formula & symmetry & system & functional & remark & volume [Å3/atom] & lab value \\
\hline
SnSi$_{7}$C$_{4}$Ge$_{4}$ & P3m1 & at 20 GPa & SevenNet-0 (machine-learned potential) & doubtful: it relaxed to a cell whose proportions differ from the given one's by over 8% & 13.0 & - \\
TaNb2Ru3 & P4/mmm & - & SevenNet-0 (machine-learned potential) & - & 16.2 & - \\
LiPtNiF$_{6}$ & P4$_{2}$nm & - & PBE+U & - & 11.9 & - \\
HfTiO$_{4}$ (hafnium titanate) & P2$_{1}$/m & +1.2% uniaxial strain along [010] & PBEsol & - & 10.6 & - \\
alpha-sodium disulfide & P$\bar{6}$2m & - & PET-OMat-S (machine-learned potential) & - & 22.9 & NaS (R-3m): volume = 26.23 Å³/atom (diffraction) \\
Zr$_{3}$SiO$_{8}$ & C2/m & - & rigid-ion Morse (force field) & - & 11.6 & - \\
LuZn3PAs2 & P-6m2 & -1% uniaxial strain along [0001] & LDA & - & 23.4 & - \\
rhombohedral barium titanate & - & +2% biaxial strain in the (0001) plane & PBE & - & 14.0 & unstrained BaTiO3 (R3m): volume = 12.84 Å³/atom (diffraction) \\